HSE03 predicts that chalcopyrite ZnGeAs2 in I-42d has a calculated direct band gap of 0.907 eV. When ZnGeAs2 (I-42d) is measured, the band gap is 1.15 eV (chalcopyrite, at Γ).
HSE06 hybrid DFT predicts that CuInSSe in Cc has a calculated direct band gap of 1.036 eV. When CuInSSe (alloy, I-42d) is measured, the band gap is 1.2 eV.
HSE06@PBE predicts that ordered Cd0.5Zn0.5S in Cm (under uniaxial strain of -0.5% in the [001] direction) has a calculated direct band gap of 2.558 eV.
GW (G0W0@PBE) gives zinc-blende InP in F-43m a calculated direct band gap of 1.033 eV. When it is measured, the band gap is 1.35 eV (sphalerite, at Γ).
r²SCAN+SOC predicts that ordered Hg0.5Zn0.5Se in P63mc (in the HgZnS2 lattice) has a calculated direct band gap of 0.501 eV.
HSE06 hybrid DFT gives AsClMg2 in R3m (in the Mg2PCl lattice) a calculated direct band gap of 0.588 eV.
DFT (PBEsol) predicts that O8SnZr3 in Pm-3m has a calculated direct band gap of 0.389 eV.
HSE06@PBE predicts that ZrSiO4 (zirconium silicate) in P-3m1 has a calculated direct band gap of 5.540 eV.